Simulation summary

| crystal | space group | case | functional | remark | result | measured |
|---|---|---|---|---|---|---|
| LaRu2Ga | Cmcm | - | PET-MAD-S 1.6 (machine-learned potential) | doubtful: it relaxed to a cell whose proportions differ from the given one's by over 8% | lowest Γ-point phonon frequency excluding acoustic modes (imaginary reported as negative) 52.88 cm-1 | - |
| CaCrRh<sub>2</sub> | P4/mmm | at 12 GPa | PBEsol+SOC | - | theoretical band gap E<sub>g</sub> 0.0 eV | - |
| Ca<sub>2</sub>SnO<sub>4</sub> | Pbam | - | r2SCAN | doubtful | direction-averaged hole mass m<sub>h</sub> (harmonic mean) 3.901 m0 | - |
| Pb<sub>2</sub>YSbO<sub>6</sub> | Fm-3m | on the lattice of Ba2YSbO6 | LDA | doubtful | direction-averaged hole mass m<sub>h</sub> (harmonic mean) 1.729 m0 | - |
| InWN<sub>3</sub> | Pmc2<sub>1</sub> | - | AK13 | - | median of the optical transition energies 4.250 eV | - |
| MgSe2 | P-3m1 | - | r2SCAN | doubtful | electronic density of states near the Fermi level (within about 0.2 eV) 0.606 states/eV per atom | - |
| LiCrO<sub>2</sub> | C2/m | -1.5% biaxial strain in the (001) plane | rigid-ion Morse (force field) | doubtful: it relaxed to a cell whose proportions differ from the given one's by over 8% | V/N 9 Å^3/atom | unstrained LiCrO2 (R-3m): volume 8.76 Å³/atom (diffraction) |
| Au4Hf2Se5S | Pm | - | HSE06 | - | theoretical band gap E<sub>g</sub> 0.6 eV | - |
| SrTlO<sub>3</sub> | Pm-3m | on the lattice of BaTlO3 | PBEsol | - | Poisson's ratio from the Hill-averaged bulk and shear moduli 0.292; longitudinal wave speed c<sub>L</sub> in a polycrystal 4.438 km/s; transverse sound velocity v<sub>t</sub> of the polycrystalline aggregate 2.407 km/s; Debye temperature (elastic) 319.9 K | - |
| Mo<sub>2</sub>Mn | I4/mmm | - | PBEsol+DMFT | not the ground state | largest paramagnetic-state d-shell local moment at long times 1.776 μ_B; maximum equal-time d-shell moment 2.641 μ_B; ratio of the quasiparticle effective mass to the band mass 2.938 | - |
| TiIr<sub>2</sub> | Pnma | - | HSE06 | - | lowest Γ-point phonon frequency excluding acoustic modes (imaginary reported as negative) 58.84 cm-1 | - |
| C3H9ClSi | P21/m | at 0.5 GPa | BLYP+D3 | - | theoretical E<sub>g</sub>^dir 6.183 eV | - |